Calculated properties

compound, symmetry, case, method, remark, result, experiment
Cu2In2S3Se, C2, -, PET-OMAD-S+D3(BJ) (machine-learned potential), -, frequency of the lowest Γ-point optical mode (negative values denote imaginary frequencies) 57.55 cm⁻¹, -
HgZn₃S₃Se, P3m1, uniaxial [11̄00] strain of +1%, DFT-PBEsol, -, theoretical min. direct gap 0.801 eV, -
CsVAs₂Te₇, C2, -, DFT-PBE, -, heat of formation -0.17 eV/atom, -
HfTiS2Se2, -, "sheet, +1% biaxial strain in its plane", DFT-PBE, doubtful, "near-Fermi-level density of states (DOS, window half-width ≈ 0.2 eV) 0.099 states/eV per atom", -
ZnCd₅Te₆, P31m, -2% equibiaxial strain in (0001), Stillinger-Weber (force field), -, V/N 32.2 Å³/atom, -
Pb₃CdS₄, R3̄m, -, PW91, -, theoretical min. direct gap 0.608 eV, -
Zr₂TaC₃, P3̄m1, -, DFT-PBE, -, heat of formation -0.86 eV/atom, -
NiSnI₆, R3, -, rev-vdW-DF2, -, magnetic moment per atom 0.25 Bohr magnetons per atom, -
In₂GaAlAs₃P, Cm, +2.4% equibiaxial strain in (001), DFT-PBEsol, -, theoretical band gap 0.27 eV, -
tetragonal Ruddlesden-Popper Sr₃Hf₂O₇, I4/mmm, -, DFT-HSE06, -, theoretical min. direct gap 5.503 eV, -
In₂Ga₂P₂SbAs, Pm, "62% unlike-species pairs, Pm ordering", PBE0, -, theoretical band gap 1.41 eV, -
Hf₃ZrO₈, Amm2, -, SevenNet-0 (machine-learned potential), -, V/N 11.4 Å³/atom, -
HfSb, Pm3̄m, -, DFT-PBE, -, "near-Fermi-level density of states (DOS, window half-width ≈ 0.2 eV) 1.077 states/eV per atom; ⟨v_F⟩ 4.483 10⁵ m/s", -
Zr3TiO8, C222, -, MACE-MPA-0 (machine-learned potential), -, V/N 14.2 Å³/atom, -
InGa2As3, I-4m2, -, HSE03, -, theoretical min. direct gap 0.758 eV, -
Fe₂Co₂Pt, I4mm, -, MACE-MPA-0 (machine-learned potential), doubtful: it relaxed to a cell whose proportions differ from the given one's by over 8%, C44 127.5 GPa, -
HfSiC₂, P3m1, -, PET-OMat-S (machine-learned potential), -, bulk modulus K 157 GPa, -
CsNaF₂, P4/mmm, -, DFT-PBE, doubtful, hole effective mass (harmonic mean over directions) 1.564 mₑ, -
InScNAs, P3m1, on the lattice of InGaNAs, DFT-PBE, -, "near-Fermi-level density of states (DOS, window half-width ≈ 0.2 eV) 0.365 states/eV per atom", -
Ni7Ge2Si2, P3m1, -, SevenNet-l3i5 (machine-learned potential), -, C44 22.60 GPa, -
R-Nb₂O₅, C2/m, +2% equibiaxial strain in (001), DFT-PBE, "doubtful: the pseudopotential, basis or grid may have caused an error", distance from niobium to the furthest atom in its first coordination sphere 2.245 Å; lattice strain Δd/d_0 of the (001) planes -1.129 %, -
Ca₃Pb₃Nb₄S₁₆, C2/m, -, PET-OMAD-S (machine-learned potential), -, heat of formation -0.97 eV/atom, -
ScMgGe, P63/mmc, -, DFT-r2SCAN, -, V/N 18.9 Å³/atom, -
V₂O₅, P1̄, -, PET-MAD-S 1.6 (machine-learned potential), -, V/N 13.2 Å³/atom, V2O5 (Pmmn): volume = 12.65 Å³/atom (diffraction)
zinc-blende SnGe, -, -, LAK, -, VRH shear modulus G 35.06 GPa; Hill-averaged Young's modulus 84.37 GPa; C11 81.18 GPa; C12 30.44 GPa; C44 43.55 GPa, -
Sr₂ZrRuO₆, I4/m, uniaxial [001] strain of +0.8%, DFT-PBEsol, -, V/N 12.8 Å³/atom, -
Ta₃NbWMo₃, Cmm2, -, DFT-PBE, -, distance from niobium to the furthest atom in its first coordination sphere 2.825 Å, -
monoclinic Nb6C5, C2/m, -2.4% biaxial strain in the (001) plane, SevenNet-l3i5 (machine-learned potential), -, V/N 12.1 Å³/atom, unstrained Nb6C5 (C2/m): volume = 12.00 Å³/atom (diffraction)
HfNBr, -, 2D slab, DFT-PBE, -, theoretical min. direct gap 2.123 eV, -
TiMoSe₄, P6̄m2, uniaxial [0001] strain of +2%, DFT (LDA), doubtful, "near-Fermi-level density of states (DOS, window half-width ≈ 0.2 eV) 0.222 states/eV per atom", -
KTlBr₂, P3̄m1, -, DFT-r2SCAN, without LO-TO splitting, maximum zone-center phonon frequency (no LO-TO splitting) 129 cm⁻¹, -
BN, P-6m2, +1.6% biaxial strain in the (0001) plane, PBE0@PBE, -, theoretical min. direct gap 6.389 eV, "BN (hexagonal (h-BN), P63/mmc): smallest direct gap = 6.45 eV (film, doped, 300 K, photocurrent excitation spectroscopy)"